Computed values

Within PET-OMAD-S (machine-learned potential), Al3Ga in Pm-3m is found to have an atomic volume of 16 Å^3/atom. Sn2CdS2Se in P3m1 was studied in GGA-PBEsol, where its atomic volume equals 23 Å^3/atom. Within SCAN, MgHfIrAl in F-43m is found to have an atomic volume of 16 Å^3/atom. Zr2HfN3 in Immm was studied in GGA-PBEsol, where its atomic volume equals 12 Å^3/atom. RuNiGaMg in Pmmm was studied in HSE, where its atomic volume equals 13 Å^3/atom. TiTaCSe2 in P3m1 was studied in LDA, where its atomic volume equals 16 Å^3/atom. ScIn2N3 in P3m1 (-1% biaxial strain in the (0001) plane) was studied in r²SCAN, where its atomic volume equals 15 Å^3/atom. Within rev-vdW-DF2, In2Ga2As3Sb in P3m1 is found to have an atomic volume of 28 Å^3/atom. Al2NP in Pmn21 was studied in r2SCAN+D4, where its atomic volume equals 15 Å^3/atom. As measured, unstrained ScCu2In (Fm-3m) has a volume of 16.09 Å³/atom (diffraction). L21 ScCu2In (-2% biaxial strain in the (001) plane) was studied in HSE, where its atomic volume equals 16 Å^3/atom. AgZnSbO4 in I-4 was studied in GGA-PBEsol, where its atomic volume equals 16 Å^3/atom. Sc2HfO5 in C2/c was studied in SevenNet-0 (machine-learned potential), where its atomic volume equals 13 Å^3/atom. Within r2SCAN-L, Cu2Ge in Fm-3m is found to have an atomic volume of 15 Å^3/atom. Within rVV10, Ge3SSeTe4 in P3m1 is found to have an atomic volume of 28 Å^3/atom. MoAu2Cu in P4mm was studied in r²SCAN, where its atomic volume equals 15 Å^3/atom. Within r2SCAN+D3(BJ), Cs2NaIrCl6 in Fm-3m (+1.6% uniaxial strain along [110]) is found to have an atomic volume of 27 Å^3/atom. TiNH in F-43m was studied in HSE03, where its atomic volume equals 8 Å^3/atom. Zr2NTe in P6_3/mmc was studied in LDA, where its atomic volume equals 17 Å^3/atom. SrPdRuGe2 in I-4m2 was studied in MACE-MPA-0 (machine-learned potential), where its atomic volume equals 20 Å^3/atom. Within HSE, Ta3InB in Pm-3m is found to have an atomic volume of 17 Å^3/atom. Within SevenNet-l3i5+D3(BJ) (machine-learned potential), AgCd2InS4 in I-42m (at 6 GPa) is found to have an atomic volume of 23 Å^3/atom. Within r²SCAN, RbMoSeO6 in P312 (+2% uniaxial strain along [11-20]) is found to have an atomic volume of 16 Å^3/atom. When GeSe (Pnma) is measured, the volume is 22.57 Å³/atom (diffraction). Within optB88-vdW, NaCl-type GeSe is found to have an atomic volume of 23 Å^3/atom. Measurements on unstrained ZnS (P63mc) find a volume of 19.81 Å³/atom (diffraction). wurtzite ZnS in P63mc (+1.5% uniaxial strain along [1-100]) was studied in GGA-PBEsol, where its atomic volume equals 19 Å^3/atom. Within r²SCAN, In2GaAlSb2As2 in P1 is found to have an atomic volume of 29 Å^3/atom. Within GGA-PBEsol, V2Cr3 in I4/mmm (-0.5% biaxial strain in the (110) plane) is found to have an atomic volume of 12 Å^3/atom. Experimentally, As4S5 (P21/m) at ambient pressure has a volume of 25.17 Å³/atom (diffraction). uzonite (As4S5) (at 4 GPa) was studied in PET-MAD-S 1.6+D3(BJ) (machine-learned potential), where its atomic volume equals 21 Å^3/atom. Within HISS+SOC, VRu2Mg in Fm-3m (at 10 GPa) is found to have an atomic volume of 13 Å^3/atom. Within HSE, Pb4ZnS5 in I4 is found to have an atomic volume of 25 Å^3/atom. As measured, WO3 (P21/c) has a volume of 13.22 Å³/atom (diffraction). monoclinic WO3 in P2_1/c was studied in GGA-PBEsol, where its atomic volume equals 14 Å^3/atom. Within HSE, YFe2Ga2C in P4/mmm (+3% biaxial strain in the (001) plane) is found to have an atomic volume of 14 Å^3/atom. Experiment gives unstrained ScCo3B2 (P6/mmm) a volume of 10.27 Å³/atom (diffraction). Within HSE, ScCo3B2 in P6/mmm (+3% uniaxial strain along [11-20]) is found to have an atomic volume of 10 Å^3/atom.